r²SCANh run on Cu2MgSiSe4 (space group Pmn21) finished: computed direct band gap = 2.06 eV, computed electronic band gap Eg with SOC included = 2.04 eV, theoretical density = 4.68 g/cm³, formation energy ΔEcp relative to the most competing phases = -8 meV per atom [lab value: density = 4.676 g/cm³ (orthorhombic, single crystal, calculated from X-ray cell)]
HSE run on Al2CTe (space group I-42d) finished: computed direct band gap = 1.37 eV, computed electronic band gap Eg with SOC included = 1.24 eV, theoretical density = 4.34 g/cm³, formation energy ΔEcp relative to the most competing phases = 99 meV per atom
HSE run on spinel magnesium scandium sulfide finished: computed direct band gap = 2.62 eV [lab value: band gap = 3.0 eV (powder, 300 K, optical)]
HSE run on CdGa₄As₄S (space group R3m) finished: computed direct band gap = 1.33 eV
HSE run on BaZnOSe (space group Cmcm) finished: computed direct band gap = 3.00 eV, computed electronic band gap Eg with SOC included = 2.96 eV
HSE run on calcium bismuth scandium oxide Ca₂BiScO₆ (space group P2₁/c) finished: computed direct band gap = 3.93 eV
HSE run on CaGe4O9 (space group P321) finished: computed direct band gap = 5.19 eV
r²SCAN run on B (space group Pnnm) finished: computed direct band gap = 1.83 eV [lab value: band gap = 2.1 eV (near-infrared and optical absorption edge)]
HSE run on AgCuAl2S4 (space group I-42m) finished: computed direct band gap = 2.62 eV, computed electronic band gap Eg with SOC included = 2.60 eV
r²SCANh run on half-Heusler lithium zinc phosphide finished: computed direct band gap = 2.71 eV, theoretical density = 3.69 g/cm³, formation energy ΔEcp relative to the most competing phases = -133 meV per atom
HSE run on AgZn₂BO₄ (space group I4̄2m) finished: computed direct band gap = 3.14 eV
HSE run on ZnAlPS (space group Pmn2₁) finished: computed direct band gap = 2.91 eV
HSE run on FeOCl-type titanium nitride bromide finished: computed direct band gap = 1.60 eV
HSE run on Ag₂In₂Te₃S (space group C2) finished: computed direct band gap = 1.02 eV, computed electronic band gap Eg with SOC included = 0.87 eV
HSE run on BaGa₂SiSe₆ (space group P1) finished: computed direct band gap = 3.29 eV, computed electronic band gap Eg with SOC included = 3.07 eV [lab value: BaGa2SiSe6 (alloy, R3): band gap = 2.88 eV; BaGa2SiSe6 (trigonal, R3): band gap = 2.88 eV]
HSE run on BaSrZrSnO6 (space group P4/nmm) finished: computed direct band gap = 4.23 eV, computed electronic band gap Eg with SOC included = 4.24 eV
HSE run on Rb2AgHg2Cl8 (space group C2/m) finished: computed direct band gap = 1.69 eV
HSE run on Ag₂AlBSe₄ (space group I4̄) finished: computed direct band gap = 2.45 eV, computed electronic band gap Eg with SOC included = 2.41 eV
HSE run on NaSrP (space group P-62m) finished: computed direct band gap = 2.05 eV
HSE run on lithium titanium sulfide Li₄TiS₄ (space group I4̄2m) finished: computed direct band gap = 3.94 eV
HSE run on NaBiTi₂O₆ (sodium bismuth titanate) (space group R3) finished: computed direct band gap = 4.28 eV, computed electronic band gap Eg with SOC included = 3.88 eV, theoretical density = 6.01 g/cm³, formation energy ΔEcp relative to the most competing phases = 16 meV per atom [lab value: Bi0.5Na0.5TiO3 (rhombohedral perovskite, R3c): band gap = 3.3 eV; Na0.5Bi0.5TiO3 (alloy, R3c): optical gap = 3.03 eV (ceramic, direct-gap Tauc extrapolation, UV-visible Tauc plot); Na0.5Bi0.5TiO3 (alloy, rhombohedral perovskite, R3c): density = 6.01 g/cm³ (ceramic, X-ray density, powder XRD Rietveld)]
r²SCAN+U run on LaCrO3 (space group R-3c) finished: computed direct band gap = 2.96 eV [lab value: LaCrO3 (orthorhombic, Pnma): optical gap = 3.4 eV (optical measurement)]
HSEsol run on lead tin telluride Pb₃SnTe₄ (space group Pm3̄m) finished: computed direct band gap = 0.24 eV, theoretical density = 7.91 g/cm³, formation energy ΔEcp relative to the most competing phases = 6 meV per atom
HSE run on Ca₆GeO₈ (space group Fm3̄m) finished: computed direct band gap = 4.38 eV, theoretical density = 3.53 g/cm³, formation energy ΔEcp relative to the most competing phases = 72 meV per atom